DFT results

Within DFT (PBEsol), RhPdZnGa in No. 216 is found to have a volume of 13.5 Å³/atom.
BeZnTe2 in Pmc21 was studied in HSE06 hybrid DFT, where its volume equals 25.5 Å³/atom.
Within HSE06 hybrid DFT, Pt5Ga in No. 65 is found to have a volume of 14.9 Å³/atom.
In8Bi7P in No. 216 was studied in DFT (PBEsol), where its volume equals 36.2 Å³/atom.
TbSF in No. 129 was studied in r2SCAN meta-GGA, where its volume equals 16.5 Å³/atom. Experiment gives it a volume of 16.55 Å³/atom (diffraction).
WSSe in No. 160 was studied in rev-vdW-DF2, where its volume equals 19.3 Å³/atom.
Mg2SiO4 in I-42d was studied in DFT (PBEsol), where its volume equals 11.0 Å³/atom. Experimentally, Mg2SiO4 (Pnma) has a volume of 10.37 Å³/atom (295 K, diffraction).
Within HSE06 hybrid DFT, FeZn2 in Cmcm is found to have a volume of 13.9 Å³/atom.
K2NaLiSSe in No. 25 ((100) in-plane biaxial strain of +0.5%) was studied in vdW-DF-C09, where its volume equals 25.0 Å³/atom.
ordered TiSi0.75Ge0.25 in No. 8 was studied in DFT-LDA, where its volume equals 14.4 Å³/atom.
Within DFT-LDA, YScIn2N4 in P2/m is found to have a volume of 12.4 Å³/atom.
Within optB88-vdW, RuRhZnSn in No. 216 is found to have a volume of 15.7 Å³/atom.
YNbO4 in No. 216 was studied in r²SCAN+D3(BJ), where its volume equals 32.0 Å³/atom. Experimentally, YNbO4 (C2/c) has a volume of 12.36 Å³/atom (diffraction).
Li2Ba2ZrS5 in No. 12 was studied in r²SCAN+D3(BJ), where its volume equals 22.9 Å³/atom.
Within r²SCAN+SOC, NbZrAg in I4mm is found to have a volume of 19.2 Å³/atom.
Pt3S2O2Te2 in No. 8 was studied in r2SCAN meta-GGA, where its volume equals 18.0 Å³/atom.
IrSi2 in No. 225 was studied in HSE06 hybrid DFT, where its volume equals 15.1 Å³/atom.
Within r2SCAN meta-GGA, BaSrGa4O8 in No. 162 is found to have a volume of 14.6 Å³/atom.
Within DFT (PBEsol), NbW5 in No. 164 is found to have a volume of 15.9 Å³/atom.
Within DFT (PBEsol), Cs2MgIBr3 in No. 71 is found to have a volume of 38.7 Å³/atom.
Within AM05, TiV2Ru in No. 216 (at 9 gigapascals) is found to have a volume of 13.0 Å³/atom.
Within r2SCAN meta-GGA, Ti3GeO8 in Pmmm is found to have a volume of 10.2 Å³/atom.
AgAlSiTe4 in No. 82 was studied in DFT-LDA, where its volume equals 28.5 Å³/atom.
CaYPt4Zn2 in No. 187 was studied in HSE06 hybrid DFT, where its volume equals 19.1 Å³/atom.